Calculated properties

At the HSE06 hybrid DFT level, CaPb2S3 (space group P-3m1) shows an elastic constant C33 of 93.95 GPa, an elastic constant C44 of 45.84 GPa, a Poisson's ratio (Hill) of 0.255, an isotropic aggregate VP of 4.171 km/s, a transverse sound velocity vt of the polycrystalline aggregate of 2.392 km/s and a Debye characteristic temperature from elastic data of 268.5 K.
According to HSE06 hybrid DFT, Fe4Ti3Si (space group Im-3m) (at 10 GPa) has a density of states within about 0.2 eV of the Fermi energy of 0.062 states/eV per atom.
According to r2SCAN meta-GGA, YUO4 (yttrium uranium oxide) (space group P4/mmm, No. 123) (biaxially strained by +2.4% in the (001) plane) has a magnetic moment of 0.17 μB per atom.
According to v2-sregTM, InVF6 (indium vanadium fluoride) (space group Fm-3m, No. 225) (in the unit cell of LuVF6) has a spin polarization around the Fermi energy of 100 % and a largest local spin magnetic moment μ_spin of 1.859 μ_B.
At the DFT (PBEsol) level, ordered Cd0.4Hg0.6Se (space group I-4m2, No. 119) shows a ΔEf of -0.34 eV/atom.
At the AM05 level, Li2MnSiSe4 (space group I-42m, No. 121) (biaxially strained by +2.25% in the (001) plane) shows a calculated bandgap energy of 1.25 eV.
At the DFT (PBEsol) level, Cr4InTe8 (chromium indium telluride) (space group F-43m, No. 216) (noncoplanar tetrahedral spin state) shows a magnetic moment of 0.00 μB per atom.
At the DFT (PBEsol) level, the Ti-Ni-Al compound Ti3Ni2Al (space group P4/mmm, No. 123) shows a bulk modulus of 144 GPa.
At the DFT (PBEsol) level, Zr2InN MAX phase (uniaxially strained by -1% along [0001]) shows a cell volume per atom of 17.0 A^3/atom.
At the r2SCAN meta-GGA level, ordered ZnS0.6Se0.4 (space group R3m, No. 160) (uniaxially strained by -0.75% along [0001]) shows an electron effective mass m* of 0.17 m0.
According to r2SCAN meta-GGA, the Sc-Sn compound Sc5Sn3 (space group P6_3/mcm, No. 193) has a cell volume per atom of 23.5 A^3/atom. As measured, it has a volume of 22.85 Å³/atom (diffraction).
At the DFT-LDA level, Ca2HfGeO6 (space group I4/m, No. 87) shows a cell volume per atom of 11.2 A^3/atom.